Computed values

SmMn2Si2 (space group I4/mmm), -1% biaxial strain in the (001) plane by MACE-MPA-0 (machine-learned potential) (remark: without LO-TO splitting) => ω_max(Γ) 347 1/cm
TeSe2 (space group P43212), under biaxial strain of +2% in the (110) plane, other dimensions fixed by AM05 => directional harmonic mean hole mass ⟨1/mh*⟩⁻¹ 0.505 m0
LaYNi2O6 (space group P4/mmm) by r2SCAN => density of states within about 0.2 eV of the Fermi energy 0.231 states/eV per atom
CuScNF (space group P3m1) by PET-MAD-S 1.6 (machine-learned potential) => mean atomic volume 14 A^3/atom
CuPt-ordered InAlP2, +1.5% uniaxial strain parallel to [11-20] by GFN1-xTB (tight binding) => mean atomic volume 24 A^3/atom
W2MoSi6 (space group C222), ε_biax = +1.5% in the (100) plane by PET-OMAD-S (machine-learned potential) => E_strain 8.362 meV atom⁻¹, ⟨σ∥⟩ (tension positive) 6.490 GPa
GeI2, 2D sheet, at the lattice parameters of SnI2 by PBE => average nearest-neighbor distance 3.098 Å, separation of the outermost nuclei along the surface normal 3.240 Å, average of the 6 shortest interatomic distances from the Ge site 3.098 Å
Pb6SeS2Te3 (space group P31m) by PBEsol => mean atomic volume 38 A^3/atom
Ru2B3 (space group P63/mmc), ε_biax = -1% in the (0001) plane by PET-MAD-S 1.6 (machine-learned potential) => lowest optical phonon frequency at Γ (imaginary shown as negative) 107.0 1/cm
SiC (space group Pmm2) by GFN1-xTB (tight binding) => density of states within about 0.2 eV of the Fermi energy 0.216 states/eV per atom
AlB7As8 (space group Pmm2) by GFN1-xTB (tight binding) (remark: doubtful: it relaxed to a cell whose proportions differ from the given one's by over 8%) => mean atomic volume 17 A^3/atom
Al3GaP2As2 (space group Fmm2) by PBE => mean atomic volume 22 A^3/atom
HfMoO5 (space group Pm), ε_biax = +3% in the (001) plane by HSE06@PBE => calculated Eg (direct) 2.618 eV
wurtzite MgO (space group P63mc) by r2SCAN => mean atomic volume 12 A^3/atom; vs experiment: MgO (Fm-3m): volume = 9.33 Å³/atom (298 K, diffraction)
NbTi2VS8 (space group P2/m) by LDA => density of states within about 0.4 eV of the Fermi energy 0.500 states/eV per atom, spin polarization around the Fermi energy 20.25 %, maximum local spin moment 0.680 μB
Sn2SSe (space group Pmn21), +2% biaxial strain in the (010) plane, other dimensions held by LDA => E_strain 6.072 meV atom⁻¹, ⟨σ∥⟩ (tension positive) 1.870 GPa